| Compound | experiment | Theory | Volume [Å³ per atom] |
|---|---|---|---|
| orthorhombic cerium tantalate | CeTaO4 (P21/c): volume 13.36 Å³/atom (diffraction) | DFT-PBE | 13.9 |